Formula	Space group	Case	Method	Remark	Result	observed
Sc2MnTeO8	Cmmm	Se substituting for Te, 1 in 4	PBEsol0	-	calculated width of the largest electronic gap close to EF 3.025 eV; calculated HOMO-LUMO energy gap ΔEHL 3.025 eV; net spin magnetization integrated over the cell 12 μB; max. atomic spin moment ms 2.739 μB	-
CdZn7Te8	P3m1	-	hybrid DFT (HSE06)	-	calculated width of the largest electronic gap close to EF 1.927 eV; calculated HOMO-LUMO energy gap ΔEHL 1.927 eV	-
HgTe	F-43m	Ca substituting for Hg, 1 in 16	hybrid DFT (HSE06)	-	calculated width of the largest electronic gap close to EF 0.260 eV; calculated HOMO-LUMO energy gap ΔEHL 0.260 eV	undoped HgTe (F-43m): band gap 0 eV (a semimetal, at an unstated temperature)
CaFeO2Cl	C2/m	neutral calcium antisite on the iron site, 30 atoms per supercell	GW (G0W0 from r2SCAN)	not the ground state	calculated width of the largest electronic gap close to EF 1.037 eV; calculated HOMO-LUMO energy gap ΔEHL 1.037 eV	-
K2MgC2O6	R-3m	boron at the carbon position, 1 out of 8	hybrid DFT (HSE06)	-	calculated width of the largest electronic gap close to EF 5.048 eV; calculated HOMO-LUMO energy gap ΔEHL 1.279 eV; net spin magnetization integrated over the cell 1 μB; max. atomic spin moment ms 0.246 μB	-
WMo3Se2Te6	Cm	neutral Se-on-Te antisite (site 1 of 6), 24-atom cell	optB88-vdW	-	calculated width of the largest electronic gap close to EF 0.464 eV; calculated HOMO-LUMO energy gap ΔEHL 0.464 eV	-
Pb2Cd2S3Te	Pm	antimony at the lead position (4-fold site), 1 out of 8	DFT (PBEsol)	-	calculated width of the largest electronic gap close to EF 0.692 eV; calculated HOMO-LUMO energy gap ΔEHL 0.000 eV	-
wurtzite AlN	P63mc	Na substituting for Al, 1 in 24	hybrid DFT (HSE06)	-	calculated width of the largest electronic gap close to EF 3.704 eV; calculated HOMO-LUMO energy gap ΔEHL 0.183 eV; net spin magnetization integrated over the cell 2 μB; max. atomic spin moment ms 0.474 μB	undoped AlN (2H, P63mc): band gap 6.2 eV (direct)
MgCd7S4Se4	P1	neutral interstitial cadmium, 32 atoms per supercell	hybrid DFT (HSE06)	-	calculated width of the largest electronic gap close to EF 1.210 eV; calculated HOMO-LUMO energy gap ΔEHL 0.122 eV	-
monoclinic zirconia	P21/c	tin at the zirconium position, 1 out of 8	DFT-LDA	-	calculated width of the largest electronic gap close to EF 3.266 eV; calculated HOMO-LUMO energy gap ΔEHL 3.266 eV	undoped ZrO2 (P21/c): band gap 5.5 eV
AgTl3Te2	P21/c	-	hybrid DFT (HSE06)	-	calculated width of the largest electronic gap close to EF 1.056 eV; calculated HOMO-LUMO energy gap ΔEHL 1.056 eV	-
ScGa3Al2N6	P-4m2	neutral vacant gallium site (site 1 of 2), 48 atoms per supercell	DD-r2SCANH	doubtful: the cell, or its vacuum, may be too small for this result	calculated width of the largest electronic gap close to EF 1.691 eV; calculated HOMO-LUMO energy gap ΔEHL 1.691 eV; net spin magnetization integrated over the cell 1 μB; max. atomic spin moment ms 0.416 μB	-
c-boron nitride	-	neutral interstitial nitrogen, 54 atoms per supercell	HSEsol	-	calculated width of the largest electronic gap close to EF 1.544 eV; calculated HOMO-LUMO energy gap ΔEHL 0.575 eV; net spin magnetization integrated over the cell 1 μB; max. atomic spin moment ms 0.521 μB	undoped BN (cubic, F-43m): band gap 6.4 eV
LiH3N3C3O3Cl	R3m	-	hybrid DFT (HSE06)	-	calculated width of the largest electronic gap close to EF 6.412 eV; calculated HOMO-LUMO energy gap ΔEHL 6.412 eV	-
Zr3TiO8	P-43m	-	HSE12	-	calculated width of the largest electronic gap close to EF 5.799 eV; calculated HOMO-LUMO energy gap ΔEHL 5.799 eV	-
Mg2PdO4	Cmmm	Pt substituting for Pd, 1 in 4	DFT (PBEsol)	-	calculated width of the largest electronic gap close to EF 1.379 eV; calculated HOMO-LUMO energy gap ΔEHL 1.379 eV	-
magnesium orthosilicate (Mg2SiO4)	Cmc21	carbon at the oxygen position (site 1 of 4), 1 out of 24	DFT (r2SCAN)	-	calculated width of the largest electronic gap close to EF 3.403 eV; calculated HOMO-LUMO energy gap ΔEHL 1.693 eV	undoped Mg2SiO4 (forsterite, Pnma): optical gap 7.5 eV (single crystal, onset of absorption, possibly excitonic, band gap may be higher, optical transmission)
MgVO3	Cmcm	molybdenum at the vanadium position, 1 out of 6	hybrid DFT (HSE06)	doubtful	calculated width of the largest electronic gap close to EF 2.169 eV	-
scheelite zirconium germanate	-	-	B3PW91	-	calculated width of the largest electronic gap close to EF 6.094 eV; calculated HOMO-LUMO energy gap ΔEHL 6.094 eV	-
monoclinic arsenic telluride	-	beryllium at the arsenic position (6-fold site), 1 out of 12	r2SCAN+rVV10	-	calculated width of the largest electronic gap close to EF 0.566 eV; calculated HOMO-LUMO energy gap ΔEHL 0.000 eV	undoped As2Te3 (monoclinic, C2/m): band gap 1.0 eV (0 K)
KCu2BiCl6	R-3	neutral Bi vacancy, 40-atom cell	DD-PBE0	-	calculated width of the largest electronic gap close to EF 2.131 eV; net spin magnetization integrated over the cell 3 μB; max. atomic spin moment ms 0.362 μB	-
InAl5As6	C2	-	hybrid DFT (HSE06)	-	calculated width of the largest electronic gap close to EF 2.093 eV; calculated HOMO-LUMO energy gap ΔEHL 2.093 eV	-
InGaSe2	Pmma	lead at the indium position, 1 out of 8	DFT-LDA	-	calculated width of the largest electronic gap close to EF 0.223 eV; calculated HOMO-LUMO energy gap ΔEHL 0.000 eV	-
SrBi2O4	C2/m	-	hybrid DFT (HSE06)	-	calculated width of the largest electronic gap close to EF 3.412 eV; calculated HOMO-LUMO energy gap ΔEHL 3.412 eV	-